Within DFT-r2SCAN, TaNi3 (P63/mmc) is found to have a cell length a of 5.089 Å and a c of 4.272 Å.
Within HSE06+D3(BJ), As3Se2SCl3 (R3) is found to have a theoretical bandgap of 1.8 eV.
Within DFT-HSE06, a (100)-oriented GaAl<sub>4</sub>P<sub>2</sub>As<sub>3</sub> surface (I-4m2, No. 119) (4.0 Å slab) is found to have an electron affinity (EA) of 3.4 eV.
Z-phase TaCrN (P4/nmm, No. 129) was studied in DFT-HSE06, where its density of states within about 0.4 eV of the Fermi energy equals 0.272 states/eV per atom.
The V<sub>Ga</sub><sup>×</sup> defect in ScInGa<sub>2</sub>N<sub>4</sub> (C2/m, No. 12) (32 atoms per supercell) was studied in DFT (LDA) (remark: doubtful: the moment doesn't fit the electron count, so bands are partly filled on this k-mesh), where its total spin moment m<sub>s</sub> of the cell equals 1.611 μ_B and its largest single-site spin moment (m<sub>max</sub>) equals 0.246 μ_B.
The Ta<sub>Mg</sub> defect (site 1 of 2) in Mg<sub>2</sub>SiO<sub>4</sub> (P-3m1, No. 164) (site fraction 1/8) was studied in DFT-HSE06, where its cell length a equals 6.057 Å, its c equals 4.743 Å, its doped-site bond distance d<sub>avg</sub>, averaged over the 6 nearest neighbours equals 2.276 Å and its change in average atomic volume equals 3.040 %.
Within DFT (LDA), a (11-20)-oriented Mg<sub>2</sub>SeTe surface (R-3m, No. 166) (10.0 Å slab) is found to have an ionization potential of 4.6 eV.
The V<sub>Al</sub><sup>×</sup> defect (site 1 of 2) in TiRu<sub>4</sub>Al<sub>3</sub> (I4/mmm, No. 139) (32 atoms per supercell) was studied in rev-vdW-DF2, where its density of states within about 0.4 eV of the Fermi energy equals 0.807 states/eV per atom.
Within MS-PBEl, the V<sub>As</sub><sup>×</sup> defect (next to 3 Al and 1 Ga) in Ga<sub>3</sub>Al<sub>2</sub>P<sub>2</sub>As<sub>3</sub> (Cm, No. 8) (relative to the pure elements, supercell of 30 atoms) (remark: doubtful: it includes the strain energy of another functional's geometry) is found to have a formation energy of 3.9 eV.
Ta2ZnBr2Cl4 (C2/m) was studied in r2SCAN+D3(BJ) (remark: doubtful: the average over energy may be far from the value at the Fermi level itself, and can even change the other way), where its density of states within about 0.4 eV of the Fermi energy equals 0.243 states/eV per atom.
Within DFT-r2SCAN, the Ti<sub>Al</sub> defect (site 2 of 2) in CaAl<sub>2</sub>O<sub>4</sub> (P2<sub>1</sub>/m, No. 11) (site fraction 1/16) is found to have a total spin moment m<sub>s</sub> of the cell of 1 μ_B and a largest single-site spin moment (m<sub>max</sub>) of 0.688 μ_B.
Within DFT-PBEsol, a (11-20)-oriented Nb<sub>2</sub>GaC surface (R-3m, No. 166) (9.4 Å slab) is found to have a density of states within about 0.2 eV of the Fermi energy of 0.594 states/eV per atom.
Within r2SCAN+SOC, the (10-10) surface of La3In2Ga (P-3m1) (14.1 Å film) is found to have an E<sub>vac</sub> − E<sub>F</sub> of 3.0 eV.
Within DFT (LDA), Ba3SrBi2S (Immm) is found to have an electron band mass of 0.20 m_0.
a (110)-oriented Ga<sub>2</sub>GeTe surface (I-42d, No. 122) (4.2 Å slab) was studied in DFT-PBEsol, where its ionization potential equals 5.0 eV.
Within DFT-PBEsol, a (110)-oriented RhNiCuGa surface (F-43m, No. 216) (6.1 Å slab) is found to have a surface energy γ of 2.0 J/m^2.
Within SevenNet-l3i5 (machine-learned potential), the Ge<sub>Si</sub> defect in Al<sub>2</sub>SiSe (I-42d, No. 122) (site fraction 1/8) is found to have a substitutional energy of -0.4 eV.
SrBiVO<sub>5</sub> (P-1, No. 2) was studied in DFT-HSE06, where its cell length a equals 5.874 Å, its b-axis lattice constant equals 7.117 Å, its c equals 7.199 Å, its mass per unit volume equals 5.480 g/cm3, its mean distance to the closest neighbouring atom equals 1.897 Å and its average distance from Bi to its 5 nearest neighbors equals 2.279 Å.
Ta2WMoC4 (P3m1) was studied in MACE-MPA-0 (machine-learned potential), where its ΔH<sub>f</sub> equals -0.2 eV per atom.
Within DFT-HSE06, a (001)-oriented Hf<sub>6</sub>MnZn<sub>5</sub> surface (Immm, No. 71) (20.5 Å slab) is found to have a density of states within about 0.2 eV of the Fermi energy of 0.467 states/eV per atom.
Within DFT-PBEsol, the Si<sub>Al</sub> defect in FeSi-type PdAl (site fraction 1/16) (remark: doubtful) is found to have a substitutional energy of 0.3 eV.
a (001)-oriented La<sub>2</sub>CrO<sub>6</sub> surface (C2/c, No. 15) (12.0 Å slab) was studied in DFT-HSE06, where its theoretical minimum direct band gap equals 3.321 eV. As measured, bulk La2CrO6 (C2/c) has a band gap of 2.39 eV (powder, diffuse reflectance absorption edge).
Ga<sub>5</sub>NP<sub>4</sub> (I-4, No. 82) was studied in MACE-MPA-0+D3(BJ) (machine-learned potential), where its elastic stiffness constant C<sub>44</sub> equals 56.15 GPa, its highest Gamma-point phonon wavenumber of the calculated cell equals 433.5 cm^-1, its Poisson's ratio (Voigt–Reuss–Hill average) equals 0.289, its Vickers hardness predicted by an empirical model equals 6.419 GPa, its polycrystalline P-wave velocity equals 5.653 km/s and its polycrystalline shear wave velocity equals 3.080 km/s.
S substituting for Se (5-fold site) in Pd3Se4 (P-1) (1 in 20) was studied in DFT-PBEsol, where its substitutional energy equals 0.1 eV.
Within DFT (LDA), Y<sub>4</sub>As<sub>3</sub>Te (P6<sub>3</sub>/mmc, No. 194) is found to have a density of states within about 0.4 eV of the Fermi energy of 0.255 states/eV per atom.
CrRu3Al2 (Cmmm) was studied in r2SCAN+rVV10 (remark: doubtful: it includes the strain energy of another functional's geometry), where its ΔH<sub>f</sub> equals -0.5 eV per atom.
Within DFT-HSE06, a (11-20)-oriented Zr<sub>3</sub>TiAs<sub>4</sub> surface (P3m1, No. 156) (7.5 Å slab) is found to have a theoretical bandgap of 0.0 eV.
The O<sub>i</sub><sup>×</sup> defect in LaAg<sub>2</sub>O<sub>4</sub> (I4<sub>1</sub>/a, No. 88) (relative to the pure elements, supercell of 28 atoms) was studied in DFT (LDA) (remark: doubtful: it includes the strain energy of another functional's geometry), where its formation energy equals 2.7 eV.
Within DFT-HSE06, a (010)-oriented La<sub>2</sub>PdIn<sub>2</sub> surface (C2/m, No. 12) (8.0 Å slab) is found to have a theoretical bandgap of 0.0 eV.
BaCuGe<sub>3</sub> (I4mm, No. 107) was studied in PET-OMat-S (machine-learned potential), where its mean atomic volume equals 22 Å³/atom.
Within MACE-MPA-0 (machine-learned potential), ScSeS (P2<sub>1</sub>, No. 4) is found to have a shear modulus (VRH average) of 27.57 GPa, an E<sub>VRH</sub> of 70.28 GPa, a Poisson's ratio (Voigt–Reuss–Hill average) of 0.275, a polycrystalline P-wave velocity of 4.652 km/s, a polycrystalline shear wave velocity of 2.594 km/s and an elastic Debye temperature θ<sub>D</sub> of 311.3 K.
Within DFT-r2SCAN, a (110)-oriented W<sub>4</sub>B<sub>3</sub> surface (C2/m, No. 12) (11.8 Å slab) is found to have an E<sub>vac</sub> − E<sub>F</sub> of 4.0 eV.